Calculated properties

## GaInPAs in Pm, +3% biaxial strain in the (100) plane, other dimensions held
GW (G₀W₀@PBE) results
remark: doubtful: the step to a band edge, which was taken from another method's bands, may not hold here
calculated E$_g$: 0.00 eV

## WMoSe4 in P3m1
GFN1-xTB (tight binding) results
calculated E$_g$: 0.00 eV
experimental value: Mo0.5W0.5Se2 (monolayer, P63/mmc): optical gap = 1.57 eV (monolayer, 300 K, photoluminescence)

## tetragonal PbTiO3 in P4mm, at 16 GPa
GGA-PBE results
reciprocal of the direction-averaged inverse hole effective mass: 0.416 mₑ

## SrSnO3 in Cmcm, at 7.5 GPa
revPBE+D3(BJ) results
remark: doubtful: it includes the strain energy of another functional's geometry
H − H(Pm-3m): -54.53 meV per atom

## CoNbTe$_2$, nanosheet, +2% biaxial strain in its plane
MACE-MPA-0 (machine-learned potential) results
strain energy E$_s$: 7.918 meV per atom
avg. in-plane σ$_{2D}$ (tension > 0): 1.926 N/m

## 2H-CuScO$_2$ in P6$_3$/mmc
rigid-ion Morse (force field) results
volume: 12.7 A^3/atom
experimental value: volume = 12.77 Å³/atom (100 K, diffraction)

## TmNiB4 in Pbam
GGA-PBE results
cell parameter a: 5.863 Å
b lattice parameter: 11.38 Å
c lattice constant: 3.382 Å

## MoWS$_2$Se$_2$ in P3m1, +1.2% biaxial strain in the (0001) plane
PBE+D3(BJ) results
ε$_⊥$ (normal to the (0001) plane): -0.426 %

## Ti$_2$AlCuO$_6$ in R3, +2.4% biaxial strain in the (0001) plane, other dimensions held
r²SCAN results
mean nearest-neighbor separation: 1.921 Å
shortest Al–neighbor distance in the first coordination shell: 1.919 Å
longest Al bond length in the first coordination shell: 2.009 Å

## Cd$_6$SeS$_2$Te$_3$ in P31m
PET-OMat-S (machine-learned potential) results
remark: without LO-TO splitting
highest Γ-point phonon frequency: 245 cm-1

## Ge-III
AM05 results
Hill shear modulus: 45.95 GPa
Young's modulus (Voigt–Reuss–Hill average): 108.7 GPa
energy relative to the lonsdaleite phase: 95.25 meV per atom
Poisson's ratio ν$_H$ in the Hill approximation: 0.183
Vickers hardness (empirical model): 6.939 GPa
experimental value: Ge (Fd-3m): Young's modulus = 129 GPa, Poisson's ratio = 0.28; Ge (diamond cubic, Fd-3m): shear modulus = 52 GPa (300 K, square root of c44(c11-c12)/2 from single-crystal constants); Ge (diamond, Fd-3m): Knoop hardness = 780 kgf/mm² (300 K)

## MgGeO$_3$ in P4mm
revPBE+D3(BJ) results
remark: doubtful
reciprocal of the direction-averaged inverse hole effective mass: 1.182 mₑ

## ZrZn$_4$N$_2$As$_2$ in P4/mmm
rev-vdW-DF2 results
remark: doubtful
average DOS within approximately ±0.2 eV of the Fermi level: 0.124 states/eV per atom

## ordered Hf$_{0.5}$Zr$_{0.5}$Zn$_3$ in I4mm, on the lattice of HfZrAl6
RPBE results
average DOS within approximately ±0.2 eV of the Fermi level: 0.715 states/eV per atom

## ZnNa$_2$ in I4/mcm
r²SCAN results
remark: doubtful: it relaxed to a cell whose proportions differ from the given one's by over 8%; without LO-TO splitting
highest Γ-point phonon frequency: 227 cm-1

## Ag$_5$PS$_4$Cl$_2$ in Amm2, +2% uniaxial strain along [001]
r²SCAN results
electron band mass: 0.26 mₑ

## Ir
GGA-PBE results
elastic stiffness constant C$_{44}$: 255.5 GPa
Poisson's ratio ν$_H$ in the Hill approximation: 0.246
longitudinal acoustic velocity (polycrystalline average): 5.310 km/s
transverse acoustic velocity v$_T$ in polycrystalline form: 3.083 km/s
elastic Debye temperature θ$_D$: 417.3 K
experimental value: C44 = 256 GPa (fcc, 298 K), Poisson's ratio = 0.26, longitudinal speed of sound = 5.444 km/s (298 K, quasi-isotropic), transverse speed of sound = 3.145 km/s (298 K, quasi-isotropic), Debye temperature = 425 K (fcc, 0 K)

## ZnTe, -1.2% biaxial strain in the (001) plane
revPBE+D3(BJ) results
lowest zone-center optical phonon frequency (negative if imaginary): 193.1 cm-1

## Ga$_2$PBr in R3m, on the lattice of Ga2PCl
GGA-PBE results
calculated E$_g$: 1.12 eV

## BiLiO$_3$ in R-3c
r²SCAN results
remark: doubtful
reciprocal of the direction-averaged inverse hole effective mass: 2.549 mₑ

## Ti3VO8 in P-4m2
RPBE results
remark: doubtful
average DOS within approximately ±0.4 eV of the Fermi level: 0.238 states/eV per atom
spin polarisation near the Fermi level: 94.31 %

## gamma-Nb4N3 in I4/mmm, -1.2% biaxial strain in the (001) plane
GGA-PBEsol results
cell parameter a: 4.300 Å
c lattice constant: 8.616 Å
calculated density: 8.623 g/cm³
mean nearest-neighbor separation: 2.150 Å
shortest N–neighbor distance in the first coordination shell: 2.150 Å
longest N bond length in the first coordination shell: 2.170 Å
experimental value: unstrained Nb4N3 (γ, I4/mmm): a = 4.386, c = 8.683 Å; unstrained NbN0.75 (alloy, γ, I4/mmm): density = 8.32 g/cm³ (pycnometric)

## CdI$_2$ in R-3m
r2SCAN+rVV10 results
volume: 35.9 A^3/atom
experimental value: CdI2 (P3m1): volume = 35.48 Å³/atom (diffraction)

## Al$_5$GaP$_6$ in Cm, -2.4% uniaxial strain along [010]
GGA-PBEsol results
cell parameter a: 20.23 Å
b lattice parameter: 3.775 Å
c lattice constant: 6.744 Å
calculated density: 2.679 g/cm³
mean nearest-neighbor separation: 2.351 Å
shortest Al–neighbor distance in the first coordination shell: 2.351 Å

## CsCl-type RhAl
GGA-PBEsol results
bulk modulus: 209 GPa

## GaAl$_3$Sb$_2$As$_2$ in Pmm2
GGA-PBE results
electron band mass: 0.09 mₑ

## BiSbSe$_3$, nanosheet
rev-vdW-DF2 results
calculated minimum direct band gap: 1.108 eV

## Nb$_2$HfN$_3$ in P-3m1
GGA-PBE results
average DOS within approximately ±0.2 eV of the Fermi level: 0.421 states/eV per atom

## ZnSnO$_2$ in P4mm
r2SCAN+rVV10 results
electron band mass: 0.52 mₑ

## cubic HfO$_2$, at 16 GPa
GGA-PBEsol results
remark: doubtful
cell parameter a: 4.959 Å
mean nearest-neighbor separation: 2.147 Å
mean bond length between the Hf site and its 8 nearest neighbours: 2.147 Å
experimental value: HfO2 (cubic, Fm-3m) at ambient pressure: a = 5.11 Å

## CsCl-type CsBr in Pm-3m, at 1.5 GPa
r2SCAN+D3(BJ) results
volume: 36.6 A^3/atom

## ordered GeS$_{0.5}$Te$_{0.5}$ in Cm, -3% uniaxial strain along [010]
GGA-PBEsol results
remark: doubtful: the gap is so narrow that the bands may be crossed or inverted
calculated minimum direct band gap: 0.410 eV